mBEEF gives Mn2CuNiSe4 (P-42m) (remark: doubtful) a magnetic moment of 0.88 μB per atom.

WC predicts that Au2Al3 (P-3m1) has a D(E) averaged from about 0.2 eV below to about 0.2 eV above E_F of 0.280 states/eV per atom.

DFT-r2SCAN gives HfZr2Ni4Ge2Si2 (Immm) a θ_D^el of 489.2 K.

OFR2 predicts that Ca2Rh (I4/mmm) (remark: doubtful) has an average v_F of 5.951 10⁵ m/s.

HSEsol+SOC gives Y3Sc2SiTe5 (C2/m) a D(E) averaged from about 0.4 eV below to about 0.4 eV above E_F of 0.253 states/eV per atom.

DFT-r2SCAN predicts that intermetallic CrFe2Cu (I4/mmm) (remark: doubtful) has a volume per atom of 12.1 Å^3/atom.

HSE12 gives intermetallic FeRh4ZnSn2 (P4/mmm) (remark: not the ground state) a D(E) averaged from about 0.2 eV below to about 0.2 eV above E_F of 0.281 states/eV per atom, a spin polarization near E_F of -39.25 % and a maximum spin magnetic moment on a single atom of 3.730 Bohr magnetons.

DFT-r2SCAN gives intermetallic TaCo2Al5 (I4/mmm) (P = 6 GPa) a unit-cell parameter a of 3.850 Å, a lattice constant c of 14.04 Å, a crystallographic density D_x of 6.922 g/cc, an average nearest-neighbor distance ⟨d_NN⟩ of 2.450 Å, a shortest bond length from Ta to its first coordination sphere of 2.722 Å and a longest Ta–neighbour distance in the first coordination sphere of 2.822 Å.

DFT-r2SCAN gives Nb4Mn2Ir4NiPtAl4 (I-42m) a D(E) averaged from about 0.4 eV below to about 0.4 eV above E_F of 0.531 states/eV per atom.

DFT-PBEsol gives SnGe3STeSe2 (Amm2) a volume per atom of 23.4 Å^3/atom.

MS-PBEl gives Fe6BSi2 (P-62m) a D(E) averaged from about 0.2 eV below to about 0.2 eV above E_F of 0.429 states/eV per atom, a spin polarization near E_F of -39.42 % and a maximum spin magnetic moment on a single atom of 2.302 Bohr magnetons.

DFT-PBEsol predicts that Pb3ZnSSe3 (Amm2) (P = 0.5 GPa) has a calculated lowest direct band-gap energy E_dir of 0.175 eV.

SevenNet-l3i5 (machine-learned potential) predicts that the niobium arsenide Nb3As2 (P4/m) has a formation energy per atom of -0.58 eV per atom.

HSE06+D3(BJ) gives HfBr2I2 (Cmmm) a calculated energy band gap of 2.00 eV.

HSE06+D3 gives IBr3 (P-1) a volume per atom of 38.6 Å^3/atom.

rev-vdW-DF2 gives Y2H2BrI3 (P-3m1) (P-3m1 site ordering, fraction of unlike pairs = 20%) an energy per atom referenced to the P3m1-ordered phase with 20% unlike pairs of 0.074 meV per atom.

DFT-PBEsol predicts that intermetallic CrPt6Cu (P4/mmm) (P4/mmm site ordering, fraction of unlike pairs = 33%) has a volume per atom of 14.2 Å^3/atom.

optB88-vdW predicts that the lanthanum palladium platinum germanide LaPdPtGe2 (C2) (remark: doubtful: it includes the strain energy of another functional's geometry) has a formation energy per atom of -0.83 eV per atom.

DFT-PBEsol gives the manganese cobalt indium nitride Mn2CoInN (P4/mmm) ((001) in-plane biaxial strain of -2%) a unit-cell parameter a of 3.708 Å, a lattice constant c of 3.986 Å, a crystallographic density D_x of 9.019 g/cc, an average nearest-neighbor distance ⟨d_NN⟩ of 2.035 Å, a shortest bond length from Mn to its first coordination sphere of 1.854 Å and a longest Mn–neighbour distance in the first coordination sphere of 1.854 Å.

DFT-PBEsol predicts that the sodium bismuth oxide Na5BiO5 (C2/m) (at the lattice parameters of Ag5BiO5) has a calculated lowest direct band-gap energy E_dir of 1.147 eV.

DFT-r2SCAN predicts that the rubidium lithium lead fluoride RbLiPbF6 (P312) has a calculated lowest direct band-gap energy E_dir of 4.346 eV.

DFT-r2SCAN gives intermetallic Ba2PtCuAl4 (Amm2) (remark: without LO-TO splitting) a highest Γ-point phonon frequency of 332 cm-1.

DFT-PBEsol gives SiO2 (P6322) (-1% [1-100] uniaxial strain) a volume per atom of 15.8 Å^3/atom. As measured, unstrained SiO2 (P3221) has a volume of 12.56 Å³/atom (298 K, diffraction).

DFT (LDA) predicts that ilmenite-type MgGeO3 (R-3) has an electron effective mass of 0.34 m₀.

DFT-HSE06 predicts that Ba2P2O5 (P4/mmm) (at the lattice parameters of Ba2V2O5) has a D(E) averaged from about 0.2 eV below to about 0.2 eV above E_F of 0.052 states/eV per atom.

DFT-r2SCAN predicts that intermetallic TaRhAu (I4mm) ((001) in-plane biaxial strain of -2.4%) has an out-of-plane strain ε_⊥ for the (001) orientation of 2.661 %.

DFT-r2SCAN predicts that Ga2InAs2Sb (P3m1) (remark: doubtful: differences from other cells or methods may come from unequal k-meshes, smearings or other settings) has a bulk modulus K of 58 GPa.

DFT-HSE06 gives the lead manganese fluoride PbMn2F6 (P-31m) (at the lattice parameters of PbCo2F6) a calculated energy band gap of 4.36 eV.

rev-vdW-DF2 predicts that HfTi2SSe5 (P3m1) has a calculated energy band gap of 0.00 eV.

DFT-HSE06 predicts that intermetallic Nb2TiMo (P4/mmm) (remark: doubtful: it includes the strain energy of another functional's geometry) has a formation energy per atom of -0.03 eV per atom.

r2SCAN+D3(BJ) predicts that C3H6N10Te3 (P1) (at 2 GPa) has a unit-cell parameter a of 3.884 Å, a unit-cell parameter b of 7.869 Å, a lattice constant c of 8.754 Å, a crystallographic density D_x of 3.604 g/cc and an average nearest-neighbor distance ⟨d_NN⟩ of 1.354 Å.

DFT-HSE06 predicts that the strontium scandium aluminum selenide SrScAlSe4 (P4/nbm) has a calculated energy band gap of 3.49 eV.